With PET-MAD-S 1.6 (machine-learned potential), we obtain for InGa2Sb3 [Imm2] (-2% biaxial strain in the (001) plane) a cell volume per atom of 30.2 Å³ per atom.
With PBE, we obtain for layered perovskite distrontium ruthenate (+2% (100) biaxial strain) a cell volume per atom of 14.2 Å³ per atom. In experiments on unstrained Sr2RuO4 (I4/mmm), the volume is 13.60 Å³/atom (diffraction).
With PBE, we obtain for Co4Nb3Ti [P4/mmm, no. 123] (-1% (001) biaxial strain) a net spin moment of 0.77 Bohr magnetons per atom.
With EAM (force field), we obtain for Al3Cu [Pm-3m, no. 221] a G_VRH of 75.33 GPa, a VRH Young's modulus of 198.9 GPa, an energy relative to the Cmmm phase of -35.18 meV per atom, a Poisson's ratio (Hill) of 0.320, a longitudinal acoustic velocity (polycrystalline average) of 8.071 km/s and a transverse acoustic velocity vT in polycrystalline form of 4.150 km/s.
With PBEsol, we obtain for an atomically thin sheet of Sn2AsPCl2 a formation energy from the elements of -0.35 eV/atom.
With WC, we obtain for cubic cesium tin bromide (+2% uniaxial deformation along [110], cell otherwise fixed) a computed minimum direct band gap of 0.617 eV.
Calculations on Ca4GeN4 [P21/c, no. 14] (+3% (010) biaxial strain) with PBEsol yield a strain energy of 15.48 meV per atom and an average of the two in-plane principal stresses (tension taken as positive) of 5.184 GPa.
With HSE06, we obtain for Bi2S3 (bismuth sulfide) [Pnma, no. 62] (+1% strain applied along the [010] axis) a computed Eg of 1.79 eV. Experimentally, unstrained Bi2S3 (orthorhombic, Pnma) has a band gap of 1.3 eV.